Q: What does DFT-LDA give for BaHfV2O8 (P-3m1) (+2% isotropic strain within the (10-10) plane)?
A: The volume is 16.2 Å³/atom.

Task: estimate the BEEF-vdW result for TaB3 (C2/m).
Answer: volume 9.9 Å³/atom

Task: estimate the AM05+SOC result for MgAgSn (F-43m).
Answer: volume 22.3 Å³/atom

Q: What does GGA-PBEsol give for RuPd5 (P-62m) (+3% uniaxial strain along [11-20])?
A: The volume is 14.5 Å³/atom.

Task: estimate the HSE result for AlB4P5 (R3m).
Answer: volume 13.1 Å³/atom

Task: estimate the PET-OMAD-S (machine-learned potential) result for niobium diphosphide (C2/m).
Answer: volume 15.6 Å³/atom

Task: estimate the r²SCAN result for pyrochlore lutetium hafnate.
Answer: volume 12.6 Å³/atom

Task: estimate the r²SCAN result for CdMg7O8 (P3m1).
Answer: volume 12.3 Å³/atom

Task: estimate the GGA-PBEsol result for RhPt2Zn (Cmmm).
Answer: volume 14.1 Å³/atom

Task: estimate the r2SCAN+rVV10 result for Hf2SnPtSe8 (P3m1).
Answer: volume 24.6 Å³/atom

Q: What does PET-OMAD-S (machine-learned potential) give for KCdSbBr6 (P312)?
A: The volume is 35.1 Å³/atom.

Q: What does r²SCAN give for Zn6Te5O (Pm)?
A: The volume is 25.4 Å³/atom.

Q: What does r²SCAN give for Zr5Sn (Cmmm)?
A: The volume is 22.7 Å³/atom.

Task: estimate the r2SCAN+rVV10 result for Ni4Zn3Al (I4/mmm) (external pressure of 5 GPa).
Answer: volume 11.2 Å³/atom

Task: estimate the SCAN+rVV10 result for YSeF (P63mc).
Answer: volume 20.7 Å³/atom
When YSeF (Pnma) is measured, the volume is 21.28 Å³/atom (diffraction).

Task: estimate the MACE-MPA-0+D3(BJ) (machine-learned potential) result for PtZr2S3Se3 (P3m1).
Answer: volume 21.9 Å³/atom

Q: What does MACE-MPA-0+D3(BJ) (machine-learned potential) give for hexagonal cadmium(II) selenide (-1% [1-100] uniaxial strain)?
A: The volume is 28.9 Å³/atom.
Experimentally, unstrained CdSe (P63mc) has a volume of 28.05 Å³/atom (diffraction).

Q: What does MACE-MPA-0+D3(BJ) (machine-learned potential) give for magnesium aluminium oxide spinel (Fd-3m)?
A: The volume is 9.5 Å³/atom.
In experiments on MgAl2O4 (Fd-3m), the volume is 9.45 Å³/atom (diffraction).

Q: What does r²SCAN give for C38-type manganese aluminum germanide?
A: The volume is 14.8 Å³/atom.
When it is measured, the volume is 15.15 Å³/atom (diffraction).

Q: What does r2SCAN+SOC give for Ru4PdSi5 (P4/mmm)?
A: The volume is 12.7 Å³/atom.

Q: What does SevenNet-0 (machine-learned potential) give for Pt5Au (P4/mmm) (-1.2% biaxial strain in the (001) plane)?
A: The volume is 15.9 Å³/atom.

Q: What does HSE give for Pt3Al (I4/mcm)?
A: The volume is 14.6 Å³/atom.

Q: What does OFR2 give for SrCuSi3 (I4mm)?
A: The volume is 17.7 Å³/atom.

Task: estimate the r²SCAN result for ZrTiCu (P4/nmm).
Answer: volume 17.1 Å³/atom

Q: What does N12 give for In4GaP3As2 (R3m) (-1.5% uniaxial strain along [11-20])?
A: The volume is 24.9 Å³/atom.

Task: estimate the MACE-MPA-0 (machine-learned potential) result for PrOF (P4/nmm).
Answer: volume 13.8 Å³/atom

Q: What does MACE-MPA-0 (machine-learned potential) give for LiAg2In3O6 (C2/m)?
A: The volume is 15.2 Å³/atom.

Task: estimate the PET-MAD-S 1.6 (machine-learned potential) result for Ca2BrCl7 (P1).
Answer: volume 27.1 Å³/atom

Q: What does vdW-DF2 give for CdHg3Se3Te (R3m)?
A: The volume is 34.9 Å³/atom.

Task: estimate the GGA-PBEsol result for In2GaAlAs4 (Cm).
Answer: volume 25.3 Å³/atom

Task: estimate the GGA-PBEsol result for ScCoIr2B2 (Cccm) (+2% isotropic strain within the (010) plane).
Answer: volume 12.2 Å³/atom

Task: estimate the r²SCAN result for Sc2TiGaO (P4/mmm).
Answer: volume 15.6 Å³/atom